DFT results

Al2GeSe (space group I-42d), at 4 GPa / SCAN / volume: 22.4 Å³ per atom
tetragonal Co5USi3 (space group P4/mmm), +0.75% biaxial strain in the (001) plane / MACE-MPA-0 (machine-learned potential) / volume: 12.9 Å³ per atom
B2 InRh, +0.5% biaxial strain in the (110) plane / r2SCAN+rVV10 / volume: 16.5 Å³ per atom; vs expt.: unstrained InRh (Pm-3m): volume = 16.32 Å³/atom (diffraction)
tetragonal cesium copper tribromide (space group I4/mmm), +1.6% uniaxial strain along [001] / DFT-HSE06 / volume: 33.5 Å³ per atom; vs expt.: unstrained CsCuBr3 (C2221): volume = 30.98 Å³/atom (diffraction)
MgCdZn4Te6 (space group Cm) / DFT-PBEsol / volume: 29.8 Å³ per atom
tetragonal Zn3Ta2Hf (space group P4/mmm) / DFT (LDA) / volume: 15.6 Å³ per atom
monoclinic WCrN2 (space group Cm), -1.5% biaxial strain in the (001) plane / CHGNet 0.3.0 (machine-learned potential) / volume: 9.3 Å³ per atom
orthorhombic ZnHF (space group Pmn2_1) / WC / volume: 9.9 Å³ per atom
orthorhombic RhPdSr6Ba4 (space group Pmmm) / DFT-PBEsol / volume: 46.9 Å³ per atom
orthorhombic Bi2Fr9Sb (space group Immm), -1.5% biaxial strain in the (010) plane / DFT-HSE06 / volume: 54.5 Å³ per atom
tetragonal ordered Hf0.25Zr0.75O2 (space group I-42m), -0.75% biaxial strain in the (100) plane / PET-OMat-S (machine-learned potential) / volume: 11.3 Å³ per atom
trigonal MgSr2H6 (space group P-3m1), +2% uniaxial strain along [11-20] / DFT-HSE06 / volume: 12.2 Å³ per atom
monoclinic Pt2CoFe9 (space group C2/m) / SevenNet-l3i5 (machine-learned potential) / volume: 12.7 Å³ per atom
LaAlS3 (space group R-3c) / MACE-MPA-0+D3(BJ) (machine-learned potential) / volume: 19.9 Å³ per atom
stillwellite-type strontium borophosphate / DFT (LDA) / volume: 11.2 Å³ per atom; vs expt.: volume = 11.75 Å³/atom (diffraction)
tetragonal IrRu2Ti3 (space group I4/mmm), +2.4% biaxial strain in the (001) plane / CHGNet 0.3.0 (machine-learned potential) / volume: 15.0 Å³ per atom
Rb2I3BrF2 (space group Cmcm), Amm2 order with 50% unlike pairs / DFT-PBEsol / volume: 33.3 Å³ per atom
Zr2ZnO (space group Cmcm) / DFT-r2SCAN / volume: 15.4 Å³ per atom
AuGa (space group Pnma) / HISS (remark: doubtful: it relaxed to a cell whose proportions differ from the given one's by over 8%) / volume: 17.5 Å³ per atom; vs expt.: volume = 17.14 Å³/atom (diffraction)
Ti3ZrS3Se5 (space group Cm), at 8 GPa / r2SCAN+D3(BJ) / volume: 18.8 Å³ per atom
tetragonal LuYP (space group P4/nmm) / PET-OMAD-S (machine-learned potential) / volume: 21.5 Å³ per atom
C4H4O2 (space group P21) / r2SCAN+D3(BJ) / volume: 9.8 Å³ per atom; vs expt.: volume = 10.86 Å³/atom (298 K, diffraction)
hexagonal strontium oxide (space group P6_3/mmc) / MACE-MPA-0 (machine-learned potential) / volume: 21.1 Å³ per atom; vs expt.: SrO (Fm-3m): volume = 17.01 Å³/atom (diffraction)
IrSn (space group Pm-3m) / MACE-MPA-0 (machine-learned potential) / volume: 17.7 Å³ per atom; vs expt.: IrSn (P63/mmc): volume = 19.05 Å³/atom (diffraction)